DFT results

Calculations on B2 TiNi (Pm-3m) with r2SCAN yield a Ti spin moment of 0.00 Bohr magnetons and a Ni spin moment of 0.00 Bohr magnetons.

Calculations on L12 ScPt3 (Pm-3m) with AM05 yield an atomic volume of 15.3 A^3/atom. Measurements on it find a volume of 15.50 Å³/atom (diffraction).